Experimentally, Ni0.75Pd0.25 (alloy, Fm-3m) has a saturation moment per atom of 0.59 μB. When PdNi3 (R-3m) is calculated with DFT-LDA, the net magnetization is 0.54 μ_B/atom. We ran r2SCAN meta-GGA on a (001)-oriented surface of monoclinic nickel iron selenide NiFe₂Se₄ (C2/m) (d_slab = 5.2 Å) (remark: doubtful) and found that its net magnetization is 0.49 μ_B/atom. We ran r²SCAN+D3(BJ)-ATM on the (100) surface of Zr2TiGa2 (P4/mbm) (7.0 Å film) and found that its net magnetization is 0.49 μ_B/atom. We ran HSE06 hybrid DFT on the (001) surface of Co2Cu2Al (I4/mmm) (7.1 Å film) (remark: doubtful: the run may have ended in a false, metastable or unconverged electronic or spin state) and found that its net magnetization is 0.56 μ_B/atom.